Task: estimate the PBE result for CaOs2Si2 (I4/mmm).
Answer: total magnetic moment per atom 0.00 Bohr magnetons per atom

Task: estimate the HSE06 result for In2S3 (I41md).
Answer: total magnetic moment per atom 0.00 Bohr magnetons per atom

Task: estimate the PBE result for WNiSiP (P63mc).
Answer: total magnetic moment per atom 0.00 Bohr magnetons per atom

Task: estimate the r²SCAN result for In2Se3 (Imm2).
Answer: total magnetic moment per atom 0.00 Bohr magnetons per atom

Q: What does r²SCAN give for RbAuF4 (I4/mcm)?
A: The total magnetic moment per atom is 0.00 Bohr magnetons per atom.

Q: What does r²SCAN+D4 give for Bi2Sb2Br3Cl (Pm)?
A: The total magnetic moment per atom is 0.00 Bohr magnetons per atom.

Task: estimate the r²SCAN+rVV10 result for HfGeTe4 (P-3m1).
Answer: total magnetic moment per atom 0.00 Bohr magnetons per atom

Q: What does HSE06 give for Ba2TiPoO6 (R-3)?
A: The total magnetic moment per atom is 0.00 Bohr magnetons per atom.

Task: estimate the r²SCAN result for antiperovskite Fe3NiN.
Answer: total magnetic moment per atom 1.77 Bohr magnetons per atom
In experiments on Fe3NiN (Pm-3m), the saturation moment per atom is 1.43 μB (powder).

Task: estimate the r²SCAN result for Th2SnN2S2 (R-3m).
Answer: total magnetic moment per atom 0.00 Bohr magnetons per atom

Task: estimate the r²SCAN+D4 result for ZnGeP2S6 (R3).
Answer: total magnetic moment per atom 0.00 Bohr magnetons per atom

Q: What does PBEsol give for CaHg2Zn3 (P6/mmm)?
A: The total magnetic moment per atom is 0.00 Bohr magnetons per atom.

Task: estimate the rev-vdW-DF2 result for TiMoS5 (Pmn21).
Answer: total magnetic moment per atom 0.00 Bohr magnetons per atom

Task: estimate the PBE result for TiMo (Imma).
Answer: total magnetic moment per atom 0.00 Bohr magnetons per atom

Task: estimate the r²SCAN result for Nb2BN (Cmcm).
Answer: total magnetic moment per atom 0.00 Bohr magnetons per atom

Q: What does r²SCAN+U give for orthorhombic perovskite LaCrO3?
A: The total magnetic moment per atom is 0.00 Bohr magnetons per atom.

Q: What does r²SCAN give for Y2BiTh2O6 (I4/mmm)?
A: The total magnetic moment per atom is 0.00 Bohr magnetons per atom.

Task: estimate the PBEsol result for LiPaO3 (R3c).
Answer: total magnetic moment per atom 0.00 Bohr magnetons per atom

Q: What does HSE06+D3 give for ZnIn2Se4 (P3m1)?
A: The total magnetic moment per atom is 0.00 Bohr magnetons per atom.

Task: estimate the r²SCAN result for Mn2RhH (I-4m2).
Answer: total magnetic moment per atom 0.00 Bohr magnetons per atom

Task: estimate the vdW-DF-cx result for Li3H2 (R-3m).
Answer: total magnetic moment per atom 0.00 Bohr magnetons per atom

Q: What does r²SCAN+rVV10 give for NaI (F-43m)?
A: The total magnetic moment per atom is 0.00 Bohr magnetons per atom.

Task: estimate the r²SCAN+D4 result for Bi2HgO4 (C2/m).
Answer: total magnetic moment per atom 0.00 Bohr magnetons per atom

Q: What does r²SCAN+D4 give for PoS2 (P-3m1)?
A: The total magnetic moment per atom is 0.00 Bohr magnetons per atom.

Task: estimate the PBEsol result for SrGa7P (I4mm).
Answer: total magnetic moment per atom 0.00 Bohr magnetons per atom

Q: What does HSE06 give for ZnSiAs2 (Pna21)?
A: The total magnetic moment per atom is 0.00 Bohr magnetons per atom.

Task: estimate the r²SCAN+rVV10 result for CsUVO6 (P21/c).
Answer: total magnetic moment per atom 0.00 Bohr magnetons per atom

Task: estimate the r²SCAN result for 1T-PtTe2.
Answer: total magnetic moment per atom 0.00 Bohr magnetons per atom

Task: estimate the rev-vdW-DF2 result for LiPbO(OH) (P4/nmm).
Answer: total magnetic moment per atom 0.00 Bohr magnetons per atom

Q: What does HSE06 give for InGaAl2N4 (Pm)?
A: The total magnetic moment per atom is 0.00 Bohr magnetons per atom.

Task: estimate the r²SCAN result for LaGaSi (I41md).
Answer: total magnetic moment per atom 0.00 Bohr magnetons per atom

Task: estimate the r²SCAN result for K2CaCu3Sb3 (P63/mcm).
Answer: total magnetic moment per atom 0.00 Bohr magnetons per atom